tetragonal MoTaN (P4/nmm) | SevenNet-0 (machine-learned potential) | V/N 12.6 Å³ per atom; vs expt.: volume = 12.34 Å³/atom (diffraction)
CoNiSi4 (R-3m) | MACE-MPA-0 (machine-learned potential) | V/N 13.1 Å³ per atom
PbSrNb2O6 (I-42m) | SevenNet-0 (machine-learned potential) | V/N 13.7 Å³ per atom
cubic Cd3SrF8 (Pm-3m) | GGA-PBEsol | V/N 13.8 Å³ per atom
monoclinic Ba2SbVO6 (Pm) | PET-OMat-S (machine-learned potential) (remark: doubtful: it relaxed to a cell whose proportions differ from the given one's by over 8%) | V/N 18.4 Å³ per atom
trigonal Zn2CdMgO4 (P3m1) | SevenNet-l3i5 (machine-learned potential) | V/N 13.4 Å³ per atom
orthorhombic MgCaF4 (Pmmn) | PBE+D3(BJ) | V/N 11.8 Å³ per atom
orthorhombic Zn4Se2STe (Pmm2) | r²SCAN | V/N 23.2 Å³ per atom